DFT results

| Crystal | Space group | Case | Theory | Remark | Result | observed |
|---|---|---|---|---|---|---|
| SiO2 | P6322 | -3% uniaxial strain along [1-100], other dimensions held | r²SCAN | - | calculated lowest direct bandgap 6.289 eV | unstrained SiO2 (P42/mnm): optical gap 8.75 eV (single crystal, 290 K, optical absorption threshold) |
| CuSn₂As₃ | Cc | - | PET-OMAD-S (machine-learned potential) | - | mean atomic volume 25.3 A^3/atom | - |
| NbV5 | Cmmm | - | HSE06 | - | ΔHf 0.04 eV atom⁻¹ | - |
| SrYMg₄Pt₂ | Amm2 | +1% strain applied along the [100] axis | BEEF-vdW | - | electronic DOS in a window of about ±0.2 eV centered on the Fermi energy 0.580 states/eV per atom | - |
| cubic spinel MgMn₂O₄ | Fd3̄m | - | PBEsol | - | ΔHf -1.86 eV atom⁻¹ | - |
| Ga₄Al₃P₃Sb₄ | R3m | - | r²SCAN | - | mean atomic volume 25.3 A^3/atom | - |
| Os3Si | Fm-3m | - | r²SCAN+rVV10 | - | calculated bandgap energy 0.00 eV | - |
| Tl₂YBiS₄ | P2/m | - | r²SCAN | - | transverse wave speed cT in a polycrystalline solid 2.006 km/s; θD from elastic constants 222.1 K | - |
| C₃H₂₀N₄Se₁₀ | Fmm2 | - | r²SCAN+D3(BJ) | - | electron effective mass m* 1.00 m_e | - |
| Sr₄IrAg₃ | R3̄m | - | optB86b-vdW | - | electronic DOS in a window of about ±0.2 eV centered on the Fermi energy 0.529 states/eV per atom | - |
| C₃₀H₁₂O₄ | P1̄ | at a pressure of 4 GPa | r²SCAN+rVV10 | - | electron effective mass m* 2.04 m_e | - |
| MnAl | Pm3̄m | - | HSE06 | doubtful | mean atomic volume 14.9 A^3/atom | - |
| Ag2CdCl4 | C2/m | - | HSE06 | - | electron effective mass m* 0.33 m_e | - |
| CrIr7 | Fm-3m | - | LDA | - | elastic stiffness constant C44 290.1 GPa; maximum site-projected spin moment 1.204 Bohr magnetons; magneto-crystalline anisotropy energy per atom (positive values indicate an easy axis) 0.000 meV per atom; E_MCA/V (easy axis positive) 0.000 MJ/m³; orbital part of the moment on the most strongly magnetic element 0.041 Bohr magnetons; Poisson's ratio (Voigt–Reuss–Hill average) 0.234 | - |
| WO3 | P4/nmm | - | GLLB-SC | doubtful | electron effective mass m* 0.37 m_e | WO3 (P21/c): electron mass 0.9 m_e (298 K, approximate value) |
| Cr₂Ir | Cmcm | biaxially strained by -3% in the (001) plane | r²SCAN | - | longest center-to-vertex distance in the Cr coordination polyhedron 2.637 Å; strain perpendicular to the (001) plane 3.824 % | - |